DFT results

Calculations on NdAlSi$_{2}$ [P-3m1, no. 164] ((0001) biaxial strain, ε = +1.6%) with GAM yield a net spin moment of 0.95 μ_B/atom. Calculations on C$_{2}$H$_{4}$N$_{2}$NiSe$_{4}$ [P2$_{1}$/c, no. 14] with rVV10 yield a V/N of 16.6 Å³ per atom. Calculations on Co$_{6}$Ru [C2/m, no. 12] with MACE-MPA-0 (machine-learned potential) (remark: without LO-TO splitting) yield a highest phonon wavenumber at q = 0 (without LO–TO splitting) of 215 cm⁻¹. With WC, we obtain for Hf$_{2}$Sn [I4/mmm, no. 139] ((001) biaxial strain, ε = +1.5%) (remark: doubtful: the average over energy may be far from the value at the Fermi level itself, and can even change the other way) an electronic DOS in a window of about ±0.2 eV centered on the Fermi energy of 0.517 states/eV per atom. Calculations on BaSrNH [P63mc] (on the lattice of BaCaNH) with PBEsol yield a median of the optical transition energies of 4.208 eV. With LDA, we obtain for Pb$_{2}$Hg$_{2}$SeTe$_{3}$ [Pmm2, no. 25] (remark: doubtful: it includes the strain energy of another functional's geometry) a formation enthalpy of -0.24 eV/atom. Calculations on SrAgIn [P-62m, no. 189] with PBEsol yield an electronic DOS in a window of about ±0.2 eV centered on the Fermi energy of 0.614 states/eV per atom, an arithmetic mean of the Voigt and Reuss shear moduli of 23.11 GPa, an aggregate Young's modulus Y (VRH) of 59.26 GPa, a C11 of 70.43 GPa, a C12 of 28.22 GPa and a C13 of 35.03 GPa. As measured, AgGaSe2 (I-42d) has a band gap of 1.8 eV (powder, optical band gap). With r2SCAN0, we obtain for AgGaSe$_{2}$ [P-4m2, no. 115] a theoretical smallest valence-to-conduction band gap at the same k-point of 1.833 eV. With MACE-MPA-0 (machine-learned potential), we obtain for Al5Pt4Mn [P4/mmm] a lowest zone-centre optic mode frequency (negative when imaginary) of 38.45 cm⁻¹. Calculations on VTiNbS6 [Cm] (-2.25% uniaxial strain along [010]) with PBEsol+DMFT yield a largest long-lived d-shell local moment in the paramagnetic state of 0.710 μB, a max. d-shell μ$_{inst}$ of 1.863 μB and a mass enhancement m*/m of 1.423. When Bi2Te3 (R-3m) at ambient pressure is measured, the volume is 33.87 Å³/atom (diffraction). With PBEsol, we obtain for Bi$_{2}$Te$_{3}$ [R-3m, no. 166] (pressurized to 2 GPa) a V/N of 31.1 Å³ per atom. With PBEsol, we obtain for Mn$_{2}$Cr$_{3}$AlS$_{8}$ [R-3m, no. 166] a net spin moment of 0.07 μ_B/atom.